Computed values

compound  space group  case  functional  result  measured
rhombohedral KLaTe2  R-3m  +1% uniaxial strain along [1-100]  revPBE  atomic volume 41 Å^3/atom  unstrained KLaTe2 (R-3m): volume = 38.36 Å³/atom (diffraction)
tetragonal ordered Si1.5Sn0.5C  I-4m2  at 5 GPa  PBE  average DOS within approximately ±0.2 eV of the Fermi level 0.259 states/eV per atom  -